With GGA-PBEsol, we obtain for HfTiSi<sub>2</sub>O<sub>8</sub> in Immm, #71 a hole conductivity effective mass (directional harmonic mean) of 1.786 m_0.

Measurements on Ru (P63/mmc) find a volume of 13.57 Å³/atom (diffraction). With DFT-LDA, we obtain for Ru in Im-3m, #229 a mean atomic volume of 14 Å³/atom.

With PBE+D3(BJ), we obtain for MgZn4O5 in R-3m (remark: doubtful: it includes the strain energy of another functional's geometry) a formation energy of -1.8 eV atom⁻¹.

Calculations on K<sub>2</sub>SrMn<sub>2</sub>F<sub>8</sub> in R-3m, #166 with r²SCAN yield a magnetic moment per atom of 0.0 μ_B/atom.

Calculations on MgZn2O3 in R3 with GGA-PBEsol yield a lowest ω<sub>opt</sub>(Γ) (< 0 if imaginary) of 104.9 cm-1, a one-third of the trace of the high-frequency dielectric tensor of 4.140 and a long-wavelength index of refraction (isotropic average) of 2.035.

Measurements on MnF2 (P42/mnm) find an ordered moment of 5 μB (rutile, for Mn). With GGA-PBEsol, we obtain for rutile MnF2 in P42/mnm a largest local spin magnetic moment μ<sub>spin</sub> of 4.416 μ_B.

With DFT-LDA, we obtain for TaNbN2 in P-6m2 (+1.5% uniaxial strain along [11-20]) a theoretical electronic band gap of 0.0 eV.

With MACE-MPA-0 (machine-learned potential), we obtain for SiZr<sub>2</sub>TiO<sub>8</sub> in P-4m2, #115 a lowest ω<sub>opt</sub>(Γ) (< 0 if imaginary) of -169.1 cm-1.

Calculations on GePb<sub>4</sub>C<sub>4</sub>Sn in Imm2, #44 with MACE-MPA-0 (machine-learned potential) yield a lowest ω<sub>opt</sub>(Γ) (< 0 if imaginary) of 27.09 cm-1.

With GGA-PBE, we obtain for Pb<sub>2</sub>ZrRuO<sub>6</sub> in R3m, #160 a magnetic moment per atom of 0.2 μ_B/atom.

With SevenNet-l3i5 (machine-learned potential), we obtain for BaPt<sub>2</sub>Te<sub>3</sub> in P4<sub>1</sub>2<sub>1</sub>2, #92 a mean atomic volume of 33 Å³/atom.

With GGA-PBEsol, we obtain for Ag<sub>3</sub>Cu<sub>3</sub>Sn<sub>2</sub> in Pm, #6 (+1% biaxial strain in the (100) plane) a theoretical electronic band gap of 0.0 eV.